Simulation summary

PBEsol predicts that wurtzite BeTe in P63mc (-1.5% biaxial strain in the (0001) plane) (remark: without LO-TO splitting) has a top zone-centre optical mode of 519 1/cm. Experimentally, BeTe (F-43m) has a highest zone-centre phonon of 461 cm⁻¹ (film, Raman scattering).
r2SCAN gives ordered Sn0.5Si0.5O2 in Cmmm ([001]–[010] shear strain: +6.75%) (remark: without LO-TO splitting) a top zone-centre optical mode of 860 1/cm.
MACE-MPA-0 (machine-learned potential) predicts that SnMoN2Br2 in P-6m2 (remark: without LO-TO splitting) has a top zone-centre optical mode of 570 1/cm.
LDA predicts that Si5C7 in Amm2 (remark: without LO-TO splitting) has a top zone-centre optical mode of 1320 1/cm.